{"formula": "rock-salt AgCl", "sg": "Fm-3m", "experiment": "volume = 21.33 Å³/atom (diffraction)", "xc": "PET-OMat-S (machine-learned potential)", "average volume per atom [Å3/atom]": 22.0}
{"formula": "HfBaGe₂Cl", "sg": "#9", "xc": "r2SCAN", "length of lattice vector a [Å]": 16.41, "lattice parameter b [Å]": 5.391, "lattice parameter c [Å]": 6.144, "ρ [g/cc]": 6.215, "⟨dNN⟩ [Å]": 2.707, "conventional unit cell angle β [degrees]": 102.6}